First-principles data

formula & symmetry & theory & volume [Å³ per atom] & experiment \\
\hline
NiAs-type magnesium telluride & P6_3/mmc & DFT-r2SCAN & 26 & MgTe (P63mc): volume 32.42 Å³/atom (diffraction) \\
monoclinic Fe2TiO5 (ferric titanate) & Pc & r2SCAN+U & 10 & Fe2TiO5 (C2/c): volume 10.43 Å³/atom (diffraction) \\